{"formula": "(100) SrMg2SnSi surface", "sg": "I4mm", "case": "9.2 Å film", "xc": "v2-sregTM", "calculated band gap [eV]": 0.00}
{"formula": "TiNb2Ga2", "sg": "P4/mbm", "case": "(101) surface, 12.4 Å film", "xc": "mBEEF", "calculated band gap [eV]": 0.00}
{"formula": "LiInI4O12", "sg": "P-1", "case": "ultrathin sheet, 2 layers", "experiment": "bulk LiInI4O12 (P-1): band gap = 4.27 eV (optical diffuse reflectance)", "xc": "HSE06+D3", "calculated band gap [eV]": 4.75}
{"formula": "(11-20) RbCrSe2 surface", "sg": "R-3m", "case": "5.7 Å film", "xc": "optB88-vdW", "calculated band gap [eV]": 0.00}
{"formula": "PtPd3P", "sg": "C2/m", "xc": "DFT (r2SCAN)", "calculated band gap [eV]": 0.00}
{"formula": "(100) Ruddlesden-Popper Ba2ZrO4 surface", "sg": "I4/mmm", "case": "10.4 Å film", "xc": "DFT (PBEsol)", "calculated band gap [eV]": 2.75}
{"formula": "(0001) CrRh2 surface", "sg": "P6_3/mmc", "case": "6.4 Å film", "xc": "hybrid DFT (HSE06)", "calculated band gap [eV]": 0.00}
{"formula": "Pd4Ni4SnGe3", "sg": "Fmm2", "xc": "DFT (PBEsol)", "calculated band gap [eV]": 0.00}
{"formula": "(11-20) MgV4GaC2 surface", "sg": "P-6m2", "case": "4.4 Å film", "xc": "HSEsol", "calculated band gap [eV]": 0.00}
{"formula": "(001) CrPdAs surface", "sg": "Pnma", "case": "15.1 Å film", "xc": "DFT (r2SCAN)", "calculated band gap [eV]": 0.00}
{"formula": "IrSiTe", "sg": "P21/c", "case": "(001) surface, 5.8 Å film", "xc": "HLE17", "calculated band gap [eV]": 0.00}
{"formula": "YRhAu2", "sg": "I-4m2", "case": "(100) surface, 8.3 Å film", "xc": "DFT-LDA", "calculated band gap [eV]": 0.00}
{"formula": "BaAg2Ge2", "sg": "I4/mmm", "case": "(100) surface, 6.8 Å film", "xc": "optPBE-vdW", "calculated band gap [eV]": 0.00}
{"formula": "(100) LaCoN3 surface", "sg": "P-1", "case": "8.1 Å film", "xc": "hybrid DFT (HSE06)", "calculated band gap [eV]": 1.61}
{"formula": "Ca2YO3", "sg": "C2/m", "xc": "hybrid DFT (HSE06)", "calculated band gap [eV]": 0.00}
{"formula": "cobalt monotelluride (CoTe)", "sg": "P4/nmm", "case": "ultrathin sheet, 1 layer", "xc": "hybrid DFT (HSE06)", "calculated band gap [eV]": 0.00}